compound	symmetry	system	lab value	method	result
Cu₅Co₃	No. 187	under 8 GPa	-	DFT-PBE	cell length a 3.976 angstrom; unit-cell parameter c 6.989 angstrom; density 8.582 g cm⁻³; average nearest-neighbor distance ⟨d_NN⟩ 2.286 angstrom; minimum distance from Co to its nearest neighbors 2.241 angstrom; longest Co bond length in the first coordination shell 2.586 angstrom
rutile GeO2	P42/mnm	-	a = 4.395, c = 2.86 Å (diffraction), density 6.2777 g/cm³ (rutile, 298 K, X-ray density)	DFT (LDA)	cell length a 4.372 angstrom; unit-cell parameter c 2.863 angstrom; density 6.351 g cm⁻³; average nearest-neighbor distance ⟨d_NN⟩ 1.868 angstrom; minimum distance from Ge to its nearest neighbors 1.868 angstrom; longest Ge bond length in the first coordination shell 1.891 angstrom
Cu₂WS₂Se₂	No. 42	-0.8% strain applied along the [010] axis	-	PBE+D3(BJ)	cell length a 7.647 angstrom; cell length b 7.752 angstrom; unit-cell parameter c 10.19 angstrom; density 5.859 g cm⁻³; average nearest-neighbor distance ⟨d_NN⟩ 2.298 angstrom; minimum distance from Se to its nearest neighbors 2.374 angstrom
ReSSe	R3m	-	-	PBE+D3(BJ)	cell length a 3.131 angstrom; unit-cell parameter c 18.92 angstrom; density 9.220 g cm⁻³; average nearest-neighbor distance ⟨d_NN⟩ 2.435 angstrom
InAlO₃	No. 146	under biaxial strain of -1% in the (0001) plane	-	DFT-PBEsol	cell length a 5.041 angstrom; unit-cell parameter c 15.08 angstrom; density 5.697 g cm⁻³; average nearest-neighbor distance ⟨d_NN⟩ 1.940 angstrom; minimum distance from Al to its nearest neighbors 1.872 angstrom; longest Al bond length in the first coordination shell 1.993 angstrom
niccolite (nickel arsenide)	-	under biaxial strain of -2.4% in the (0001) plane	unstrained NiAs (NiAs type, P63/mmc): density 7.77 g/cm³ (X-ray density); unstrained NiAs (nickeline, P63/mmc): a = 3.602, c = 5.009 Å	DFT-PBE	cell length a 3.560 angstrom; unit-cell parameter c 5.169 angstrom; density 7.822 g cm⁻³; average nearest-neighbor distance ⟨d_NN⟩ 2.428 angstrom; minimum distance from Ni to its nearest neighbors 2.428 angstrom; longest Ni bond length in the first coordination shell 2.585 angstrom
In7P4As3	Cm	-1.2% biaxial strain in the (001) plane	-	DFT-PBEsol	cell length a 18.12 angstrom; cell length b 4.165 angstrom; unit-cell parameter c 10.36 angstrom; density 5.255 g cm⁻³; average nearest-neighbor distance ⟨d_NN⟩ 2.548 angstrom; minimum distance from P to its nearest neighbors 2.531 angstrom
ordered Ga₀.₆Al₀.₄N	No. 119	-	-	DFT-PBE	cell length a 3.178 angstrom; unit-cell parameter c 22.40 angstrom; density 4.892 g cm⁻³; average nearest-neighbor distance ⟨d_NN⟩ 1.937 angstrom; minimum distance from N to its nearest neighbors 1.910 angstrom; longest N bond length in the first coordination shell 1.969 angstrom